Computed values

1. zinc-blende InSb (space group F-43m): HSE06+D3 volume 33.4 Å3/atom; vs measured: volume 33.85 Å³/atom (diffraction)